Calculated properties

We ran DFT (PBEsol) on TiTa2HfO8 (P2/m) (under 7.5 GPa) and found that its density of electronic states g(E) within roughly 0.4 eV on either side of the Fermi level is 0.391 states/eV per atom, its spin polarisation near the Fermi level is 36.05 % and its maximum local spin moment is 0.533 Bohr magnetons.
When BaSeI (Immm) is calculated with PET-MAD-S 1.6 (machine-learned potential), the lowest optical phonon frequency at Γ (imaginary shown as negative) is 40.66 cm-1.
Experiment gives TeO2 (Pbca) an optical gap of 3.7 eV (optical absorption). When β-tellurium dioxide (Pbca) is calculated with DD-r2SCANH, the calculated lowest direct band-gap energy E_dir is 4.099 eV.
We ran M06-SX on HgCd5S3Te3 (Cm) (biaxial ε∥ = -0.8%, (001) plane) and found that its calculated lowest direct band-gap energy E_dir is 1.131 eV.